How well do first-principles methods describe BaZnSi (P63/mmc)?

Volume: lab: 26.90 Å³/atom (diffraction) | calculated: DFT (PBEsol) 25.85 Å³/atom; r2SCAN+D4 26.61 Å³/atom; DFT-LDA 25.2 Å³/atom; HSE12s 27.32 Å³/atom; rMS-RPBEl 27.32 Å³/atom; r2SCAN+rVV10 26.51 Å³/atom; MS-PBEl 27.2 Å³/atom; PET-OMat-S (machine-learned potential) 27.37 Å³/atom; r2SCAN meta-GGA 26.89 Å³/atom; DFT (PBE) 27.14 Å³/atom; HSE06 hybrid DFT 27.16 Å³/atom; TM 26.01 Å³/atom; MACE-MPA-0 (machine-learned potential) 27.41 Å³/atom; optB86b-vdW 26.38 Å³/atom
Lattice constant c: lab: 9.683 Å (diffraction) | calculated: DFT (PBEsol) 9.676 Å; r2SCAN meta-GGA 9.838 Å
Lattice constant a: lab: 4.387 Å (diffraction) | calculated: DFT (PBEsol) 4.301 Å; r2SCAN meta-GGA 4.35 Å